Calculated properties

* BaAl2ZrO6 (P4/mmm): rigid-ion Morse (force field) (remark: without LO-TO splitting) highest-frequency Γ mode without LO–TO splitting 883 cm-1
* BP (P6_3mc), on the lattice of BAs: DFT (PBEsol) (remark: without LO-TO splitting) highest-frequency Γ mode without LO–TO splitting 683 cm-1; vs experiment: unstrained BP (zinc blende, F-43m): highest zone-centre phonon 794 cm⁻¹ (300 K, Raman scattering)
* RuFeNiAl (F-43m): MACE-MPA-0 (machine-learned potential) (remark: without LO-TO splitting) highest-frequency Γ mode without LO–TO splitting 309 cm-1
* 2H-CuInO2, +2.4% shear strain between [11-20] and [0001]: PET-OMAD-S (machine-learned potential) (remark: without LO-TO splitting) highest-frequency Γ mode without LO–TO splitting 706 cm-1; vs experiment: unstrained CuInO2 (3-layer polytype, R-3m): highest zone-centre phonon 678 cm⁻¹ (powder, Raman)
* tiemannite (HgSe): DFT (PBE) (remark: without LO-TO splitting) highest-frequency Γ mode without LO–TO splitting 114 cm-1; vs experiment: highest zone-centre phonon 133 cm⁻¹ (90 K, Raman scattering)
* AuCrSe2 (P-3m1): PET-OMat-S (machine-learned potential) (remark: without LO-TO splitting) highest-frequency Γ mode without LO–TO splitting 187 cm-1
* PtSi (P4/nmm): DFT (PBE) (remark: without LO-TO splitting) highest-frequency Γ mode without LO–TO splitting 376 cm-1
* HgF2 (Fm-3m): DFT (PBE) (remark: without LO-TO splitting) highest-frequency Γ mode without LO–TO splitting 222 cm-1
* SrCu2O3 (Cmmm), at 3 GPa: DFT (LDA) (remark: without LO-TO splitting) highest-frequency Γ mode without LO–TO splitting 637 cm-1
* La2RuAlO6 (P4/mmm): MACE-MPA-0 (machine-learned potential) (remark: without LO-TO splitting) highest-frequency Γ mode without LO–TO splitting 735 cm-1
* tetragonal PdO (P42/mmc): AM05 (remark: without LO-TO splitting) highest-frequency Γ mode without LO–TO splitting 594 cm-1; vs experiment: highest zone-centre phonon 651 cm⁻¹ (single crystal, polarized Raman scattering)
* AgO (P4_2/mmc): DFT (PBEsol) (remark: without LO-TO splitting) highest-frequency Γ mode without LO–TO splitting 477 cm-1
* RuVO4 (Cmmm): CHGNet 0.3.0 (machine-learned potential) (remark: doubtful: it relaxed to a cell whose proportions differ from the given one's by over 8%; without LO-TO splitting) highest-frequency Γ mode without LO–TO splitting 548 cm-1
* AlSb, at 1.5 GPa: DFT (PBEsol) (remark: without LO-TO splitting) highest-frequency Γ mode without LO–TO splitting 321 cm-1; vs experiment: AlSb (F-43m) at ambient pressure: highest zone-centre phonon 319 cm⁻¹ (infrared reststrahlen reflectivity)
* HgPb3STe3 (Pmm2): PET-OMat-S (machine-learned potential) (remark: without LO-TO splitting) highest-frequency Γ mode without LO–TO splitting 212 cm-1
* 1T-PtSe2 (P-3m1), at 2 GPa: PBE+D3(BJ) (remark: without LO-TO splitting) highest-frequency Γ mode without LO–TO splitting 219 cm-1
* MgSc2C2 (P-6m2), +1% biaxial strain in the (0001) plane, other dimensions held: MACE-MPA-0 (machine-learned potential) (remark: without LO-TO splitting) highest-frequency Γ mode without LO–TO splitting 535 cm-1
* antifluorite Mg2Pb, +1.5% biaxial strain in the (001) plane, other dimensions held: PET-OMat-S (machine-learned potential) (remark: without LO-TO splitting) highest-frequency Γ mode without LO–TO splitting 190 cm-1
* B2NP (P-6m2): DFT (LDA) (remark: without LO-TO splitting) highest-frequency Γ mode without LO–TO splitting 1378 cm-1
* Sr2FeOsO6 (P4/mmm): PET-OMat-S (machine-learned potential) (remark: without LO-TO splitting) highest-frequency Γ mode without LO–TO splitting 733 cm-1
* GaSe, isolated sheet: DFT (PBE) (remark: without LO-TO splitting) highest-frequency Γ mode without LO–TO splitting 300 cm-1
* TiTaC2 (Pmmn), +4.5% shear strain between [001] and [100]: PET-MAD-S 1.6 (machine-learned potential) (remark: without LO-TO splitting) highest-frequency Γ mode without LO–TO splitting 681 cm-1
* ScNO4 (I4_1/amd): DFT (PBEsol) (remark: without LO-TO splitting) highest-frequency Γ mode without LO–TO splitting 905 cm-1
* HfS2, isolated sheet: PET-MAD-S 1.6 (machine-learned potential) (remark: without LO-TO splitting) highest-frequency Γ mode without LO–TO splitting 317 cm-1
* CSiO4 (P6_3): SevenNet-0 (machine-learned potential) (remark: without LO-TO splitting) highest-frequency Γ mode without LO–TO splitting 1272 cm-1
* Hf2Sn3O10 (R-3m): SevenNet-l3i5 (machine-learned potential) (remark: without LO-TO splitting) highest-frequency Γ mode without LO–TO splitting 564 cm-1
* wurtzite AlP (P6_3mc), +2% uniaxial strain along [1-100]: BLYP (remark: without LO-TO splitting) highest-frequency Γ mode without LO–TO splitting 407 cm-1
* AgZrS2 (R3m), on the lattice of LiZrS2: DFT (PBE) (remark: without LO-TO splitting) highest-frequency Γ mode without LO–TO splitting 339 cm-1
* 2H-WSe2, +1.6% uniaxial strain along [1-100], other dimensions held: GFN1-xTB (tight binding) (remark: without LO-TO splitting) highest-frequency Γ mode without LO–TO splitting 308 cm-1; vs experiment: unstrained WSe2 (P63/mmc): highest zone-centre phonon 310 cm⁻¹ (resonant Raman scattering)
* Ga2AlAsSb2 (P3m1), +1% biaxial strain in the (0001) plane: DFT (PBEsol) (remark: without LO-TO splitting) highest-frequency Γ mode without LO–TO splitting 349 cm-1
* WNbS2Se2 (P3m1): GFN1-xTB (tight binding) (remark: doubtful: it relaxed to a cell whose proportions differ from the given one's by over 8%; without LO-TO splitting) highest-frequency Γ mode without LO–TO splitting 403 cm-1
* GaS (R3m): PET-MAD-S 1.6+D3(BJ) (machine-learned potential) (remark: without LO-TO splitting) highest-frequency Γ mode without LO–TO splitting 365 cm-1; vs experiment: GaS (3-layer polytype, R3m): highest zone-centre phonon 358.7 cm⁻¹ (nanostructure, Raman)